Within revPBE0, SrVF6 in #166 is found to have a net magnetic moment μ of 0.12 μB per atom.
Within DFT (PBEsol), Ta2CrMn2Re in #12 is found to have a net magnetic moment μ of 0.36 μB per atom.
CoNi2Cu in #166 was studied in r2SCAN+rVV10, where its net magnetic moment μ equals 0.80 μB per atom.
MnCr2Se4 in #2 was studied in AM05, where its net magnetic moment μ equals 0.00 μB per atom.
Within r2SCAN+rVV10, YMnPb in #194 (with the lattice vectors of ScMnPb) is found to have a net magnetic moment μ of 1.09 μB per atom.
In2Ni2Te in P-6m2 was studied in hybrid DFT (HSE06), where its net magnetic moment μ equals 0.18 μB per atom.
SnMoO4 in #109 was studied in TASK (remark: not the ground state), where its net magnetic moment μ equals 0.33 μB per atom.
Cs2VMnF6 in #225 was studied in LAK, where its net magnetic moment μ equals 0.20 μB per atom.
Within DFT (r2SCAN), KGdPo2 in #194 is found to have a net magnetic moment μ of 1.75 μB per atom.
D03 Fe3Ge ((110) biaxial strain, ε = +3%) was studied in r2SCAN+rVV10, where its net magnetic moment μ equals 1.87 μB per atom. In the lab, unstrained Fe3Ge (Fm-3m) shows a saturation moment per atom of 1.323 μB (saturation magnetisation).
Within r2SCAN+SOC, PbRuTeO6 in #149 is found to have a net magnetic moment μ of 0.22 μB per atom.
Gd2In in P63/mmc was studied in PBEsol+U, where its net magnetic moment μ equals 5.08 μB per atom.
Within DFT (r2SCAN), AgMnO2 in #12 (remark: not the ground state) is found to have a net magnetic moment μ of 1.00 μB per atom.
Within mBEEF, B2 MnPd in Pm-3m (+2% biaxial strain in the (110) plane, other dimensions held) (remark: not the ground state) is found to have a net magnetic moment μ of 2.34 μB per atom.
Within TASK, CuSnO3 in #62 is found to have a net magnetic moment μ of 0.20 μB per atom.
Within SCAN, CrHfAs2 in #164 is found to have a net magnetic moment μ of 0.00 μB per atom.
Co2B in #140 was studied in DFT (LDA), where its net magnetic moment μ equals 0.47 μB per atom. As measured, Co2B (I4/mcm) has a net moment of 0.54 μB/atom (at a low temperature, by magnetometry, on a single crystal).
Within HSEsol, Pd4CuIn in #156 (remark: doubtful) is found to have a net magnetic moment μ of 0.14 μB per atom.
Co7Ag in Fm-3m (on the lattice of Co7Cu) was studied in DFT (LDA), where its net magnetic moment μ equals 1.31 μB per atom.
MnGa in #63 (under +1.2% shear between [100] and [010]) was studied in DFT (LDA), where its net magnetic moment μ equals 1.30 μB per atom.
TaCoSn in #216 (with the lattice vectors of VCoSn) was studied in DFT (r2SCAN), where its net magnetic moment μ equals 0.00 μB per atom.
Within DFT (LDA), ZrNi2Cu3 in #191 (with the lattice vectors of ZrNi2Zn3) is found to have a net magnetic moment μ of 0.00 μB per atom.
CrGa2S4 in #164 ((0001) biaxial strain, ε = +1.5%) was studied in DFT (r2SCAN), where its net magnetic moment μ equals 0.55 μB per atom.
Mn2FeAl3 in #123 (under +4.5% shear between [001] and [110]) was studied in PBEsol+SOC, where its net magnetic moment μ equals 0.69 μB per atom.
NaCrTiS4 in Cm (at 2.5 GPa) was studied in LAK, where its net magnetic moment μ equals 0.43 μB per atom.
Na2LiFe3O6 in #12 was studied in hybrid DFT (HSE06), where its net magnetic moment μ equals 1.25 μB per atom.
TiBr2Cl in #1 was studied in HLE17, where its net magnetic moment μ equals 0.25 μB per atom.
Ra2LaRuO6 in #225 was studied in r2SCAN+rVV10 (remark: not the ground state), where its net magnetic moment μ equals 0.30 μB per atom.
PdNi2Al in P4/mmm (at 7.5 GPa) was studied in hybrid DFT (HSE06), where its net magnetic moment μ equals 0.32 μB per atom.
VFeCoGa in #216 ((001) biaxial strain, ε = +0.8%) was studied in DFT (PBEsol), where its net magnetic moment μ equals 0.24 μB per atom.
Within HLE17, KRuF6 in #149 is found to have a net magnetic moment μ of 0.38 μB per atom.
AgNi2VS4 in #111 (under uniaxial strain of -1.2% in the [110] direction) was studied in DFT (LDA), where its net magnetic moment μ equals 0.20 μB per atom.